orthorhombic BaTiO3 was studied in revPBE, where its volume equals 14 Å³/atom. Experiment gives BaTiO3 (Amm2) a volume of 12.87 Å³/atom (diffraction).

Within PBE+D3(BJ), a two-dimensional crystal of Sb2S3 (C2/m) (2 layers) is found to have an electron affinity of 4.8 eV.

The (100) surface of θ-Al2Cu (I4/mcm) (12.0 Å film) was studied in PBEsol+D3(BJ), where its calculated band gap equals 0.0 eV. In the lab, bulk Al2Cu (Al2Cu type, I4/mcm) shows a band gap of 0 eV (a metal, no gap).

Within PBE, a (111)-oriented surface of cuprite (Cu2O) (9.9 Å film) is found to have a surface energy of 0.7 J/m2.

A neutral vacant Si site in Ti3MoSi2C6 (C2) (36-atom cell, from the pure elements) was studied in r2SCAN+SOC (remark: doubtful: it includes the strain energy of another functional's geometry), where its formation energy equals 3.4 eV.

Within PBE, BiSbSe3(100) surface (Pnma) (17.4 Å film) is found to have an ionization potential of 5.3 eV.

GeSi2C2Sn (Cm) was studied in PET-OMAD-S (machine-learned potential), where its volume equals 15 Å³/atom.

The (11-20) surface of CuPt-ordered InGaAs2 (R3m) (8.3 Å film) was studied in r2SCAN, where its surface energy equals 0.6 J/m2.

Within r2SCAN+D3(BJ), Ba substituting for Sr in SrCaTi2O6 (I-42m) (1 in 4) is found to have a substitution energy of 0.6 eV.

Within LDA, TiSnSe4 (P2/m) (remark: without LO-TO splitting) is found to have a highest zone-center phonon of 281 cm-1.

rock-salt CaSe(001) surface (8.8 Å film) was studied in HSE06@PBE, where its electron affinity equals 1.9 eV. As measured, CaSe (Fm-3m) has an electron affinity of 2.32 eV (temperature dependence of conductivity and thermionic emission).

A neutral vacant O site (site 5 of 10) in Mg2AlInP2O10 (P2_1) (32-atom cell) was studied in PBEsol, where its largest shift of a host atom equals 0.265 Å.

Within MACE-MPA-0+D3(BJ) (machine-learned potential), the (100) surface of In2GaAs3 (I-4m2) (4.2 Å film) is found to have a surface energy of 0.6 J/m2.

Within PBE+D3(BJ), WSSe (R3m) is found to have a hole mass (harmonic mean over directions) of 0.709 m_e.

SnSi3CGe3(010) surface (Cm) (3.8 Å film) was studied in PBEsol, where its surface energy equals 0.9 J/m2.

A neutral vacant C site (site 2 of 2) in Si5C4Ge (Cm) (30-atom cell) was studied in PBE+D3(BJ), where its density of states within about 0.4 eV of the Fermi level equals 0.112 states/eV per atom.

zinc-blende CdS (F-43m) was studied in MACE-MPA-0 (machine-learned potential), where its formation energy equals -0.6 eV/atom. Experimentally, it has a formation enthalpy of -147.6 kJ/mol (powder, 298 K, oxide melt drop solution calorimetry).

Within r2SCAN+rVV10, PtNi2CuAl6(11-20) surface (P3m1) (4.1 Å film) (remark: doubtful: it includes the strain energy of another functional's geometry) is found to have a surface energy of 1.8 J/m2.

Within optB88-vdW, TlBiSeTe (R3m) (remark: doubtful: the gap is so narrow that the bands may be inverted) is found to have a hole mass (harmonic mean over directions) of 0.114 m_e.

Al2AsSb(100) surface (P-4m2) (6.4 Å film) was studied in PBE, where its mean distance to the nearest neighbour equals 2.563 Å, its distance between the film's outermost nuclei equals 4.921 Å and its shortest distance between two atoms equals 2.480 Å.

Au4Br3Cl (Imm2) was studied in PBE, where its electron effective mass equals 0.96 m_e.

Ga2Al3As4Sb(11-20) surface (R3m) (8.2 Å film) was studied in PET-MAD-S 1.6 (machine-learned potential), where its surface energy equals 0.7 J/m2.

A neutral vacant Bi site in NaLaBiI (P4/mmm) (32-atom cell, from the pure elements) was studied in PBE (remark: doubtful), where its formation energy equals 3.0 eV.

Within PBE+D3, Sn2GeSiO8 (C2/m) is found to have a calculated widest gap near the Fermi level of 0.959 eV and a calculated gap between filled and empty levels of 0.959 eV.

Within mBJ, a neutral vacant As site (site 5 of 5) in InAl5PAs5 (Cm) (36-atom cell) is found to have a calculated widest gap near the Fermi level of 0.543 eV and a calculated gap between filled and empty levels of 0.436 eV.

Within rev-vdW-DF2, a two-dimensional crystal of rucklidgeite (PbBi2Te4) (1 layer) is found to have an electron affinity of 4.6 eV.

ZnGe2O5 (Cmcm) was studied in HSE06@PBE, where its calculated band gap equals 3.0 eV.

Within PBEsol, an Ag substitutional on Au in CaAu2Cd (Fm-3m) (1 in 16) is found to have a density of states within about 0.4 eV of the Fermi level of 0.364 states/eV per atom.

Within LDA, ZnSnN2(11-20) surface (R3m) (6.8 Å film) is found to have an ionization potential of 5.4 eV.

An Al substitutional on Si (site 4 of 4) in ZrTiSi4 (Amm2) (1 in 20) was studied in LDA, where its density of states within about 0.4 eV of the Fermi level equals 0.268 states/eV per atom.

Within r2SCAN, a neutral N interstitial defect in orthorhombic PtSi (Pnma) (32-atom cell) is found to have a density of states within about 0.4 eV of the Fermi level of 0.199 states/eV per atom.

Within PBEsol, anhydrite-type NaO4Cl(001) surface (14.2 Å film) is found to have a mean distance to the nearest neighbour of 1.610 Å, a distance between the film's outermost nuclei of 13.12 Å and a shortest distance between two atoms of 1.444 Å.